Simulation summary

Formula	Space group	System	Method	Remark	Result	experiment
cubic CdTe	-	-	GGA-PBEsol	-	a 6.493 Å; ρ$_{calc}$ 5.824 g/cm3; mean nearest-neighbor separation 2.812 Å; smallest separation between any cadmium atom and another atom 2.812 Å	a = 6.48 Å (β, cubic), density 5.86 g/cm³ (cubic)
zinc-blende ZnS	-	+1.5% uniaxial strain along [111]	GGA-PBEsol	doubtful	axial stress under uniaxial loading (tensile positive) 1.710 GPa	-
ScAlN$_2$	P4/mmm, No. 123	+1.2% uniaxial strain along [110]	GGA-PBE	-	CBM effective mass 0.24 mₑ	-
CuAl$_5$	P2/m, No. 10	-	EAM (force field)	-	Hill-averaged shear modulus G$_H$ 35.74 GPa; E$_{Hill}$ 95.09 GPa; isotropic Poisson ratio (VRH) 0.330; speed of sound (longitudinal, polycrystalline) 6.381 km s⁻¹; S-wave velocity of the polycrystalline material 3.212 km s⁻¹; Θ$_D$ (elastic) 426.9 K	-
CsCl-type CaTl	Pm$\bar{3}$m, No. 221	-	PET-OMAD-S (machine-learned potential)	-	cell volume per atom 28.0 Å^3/atom	volume 28.47 Å³/atom (diffraction)
rhombohedral BaTiO3	R3m	at 2.5 GPa	GGA-PBEsol	-	cell volume per atom 12.5 Å^3/atom	BaTiO3 (R3m) at ambient pressure: volume 12.83 Å³/atom (diffraction)
NbTiN2	P-6m2	-	LDA	-	cell volume per atom 9.7 Å^3/atom	-
RbO$_3$Cl	R3m, No. 160	-	GGA-PBEsol	-	Hill-averaged shear modulus G$_H$ 9.05 GPa; E$_{Hill}$ 22.65 GPa; stiffness matrix element C11 37.55 GPa; stiffness matrix element C12 12.37 GPa; stiffness matrix element C13 11.68 GPa	-